Calculated properties

Task: estimate the r2SCAN result for SnCdCu2Se4 in Pmn2_1.
Answer: average volume per atom 24.6 A^3/atom
Measurements on SnCdCu2Se4 (I-42m) find a volume of 24.26 Å³/atom (diffraction).

Q: What does r²SCAN+rVV10 give for HfGeTe in P4/nmm (ISPIN = 1)?
A: The average volume per atom is 22.9 A^3/atom.
In the lab, HfGeTe (P4/nmm) shows a volume of 21.22 Å³/atom (diffraction).

Q: What does r²SCAN+rVV10 give for 2H-VSe2 in P63/mmc?
A: The average volume per atom is 20.6 A^3/atom.

Q: What does HSE06 give for Ti7Ni16SbO32 in P-43m?
A: The average volume per atom is 10.5 A^3/atom.

Task: estimate the r²SCAN+rVV10 result for SnBeP2 in I-42d.
Answer: average volume per atom 19.7 A^3/atom

Q: What does r2SCAN give for RbIO4 in I41/a?
A: The average volume per atom is 19.0 A^3/atom.
In experiments on RbIO4 (I41/a), the volume is 19.04 Å³/atom (diffraction).

Task: estimate the r²SCAN+rVV10 result for alpha-ZnP2O6 in C2/c.
Answer: average volume per atom 11.2 A^3/atom
When it is measured, the volume is 11.31 Å³/atom (diffraction).

Task: estimate the r2SCAN result for Zn3Na2 in Immm.
Answer: average volume per atom 21.4 A^3/atom